{"compound": "B20 RuGe", "space_group": "P213", "system": "+0.75% biaxial strain in the (001) plane", "method": "MACE-MPA-0+D3(BJ) (machine-learned potential)", "cell volume per atom [A^3/atom]": 14.3}
{"compound": "Ta2Mo2S7Se", "space_group": "P3m1, No. 156", "system": "under biaxial strain of +0.75% in the (0001) plane", "method": "PBE+D3(BJ)", "cell volume per atom [A^3/atom]": 18.6}
{"compound": "2H delafossite CuInO2", "system": "under biaxial strain of +1.2% in the (0001) plane", "method": "r²SCAN+D3(BJ)", "remark": "without LO-TO splitting", "highest optical phonon frequency at Γ [cm-1]": 730, "expt.": "unstrained CuInO2 (3-layer polytype, R-3m): highest zone-centre phonon 678 cm⁻¹ (powder, Raman)"}
{"compound": "LuInTa2O8", "space_group": "P2, No. 3", "method": "r2SCAN", "theoretical electronic band gap [eV]": 4.20}